{"formula": "Al2ZnO4 spinel", "case": "at 6 GPa", "lab value": "Al2ZnO4 (Fd-3m) at ambient pressure: highest zone-centre phonon = 758 cm⁻¹ (single crystal, Raman)", "xc": "PBEsol", "remark": "without LO-TO splitting", "ω_max(Γ) [cm-1]": 785}
{"formula": "Pb2CdSTe2", "sg": "P-3m1", "xc": "PET-OMAD-S (machine-learned potential)", "remark": "without LO-TO splitting", "ω_max(Γ) [cm-1]": 182}
{"formula": "Al3Rh", "sg": "Pm-3m", "xc": "PBEsol", "remark": "without LO-TO splitting", "ω_max(Γ) [cm-1]": 370}
{"formula": "Ti", "sg": "P6/mmm", "case": "at 6 GPa", "xc": "GFN1-xTB (tight binding)", "remark": "without LO-TO splitting", "ω_max(Γ) [cm-1]": 298}
{"formula": "AlB2-type NbB2", "case": "+2% uniaxial strain along [11-20], other dimensions held", "xc": "PBEsol", "remark": "without LO-TO splitting", "ω_max(Γ) [cm-1]": 794}
{"formula": "rock-salt YSe", "sg": "Fm-3m", "xc": "PBE", "remark": "without LO-TO splitting", "ω_max(Γ) [cm-1]": 201}
{"formula": "RhCuAg2", "sg": "P4/mmm", "xc": "PBEsol", "remark": "without LO-TO splitting", "ω_max(Γ) [cm-1]": 217}
{"formula": "KAs4O6Cl", "sg": "P6/mmm", "xc": "PBEsol", "remark": "without LO-TO splitting", "ω_max(Γ) [cm-1]": 795}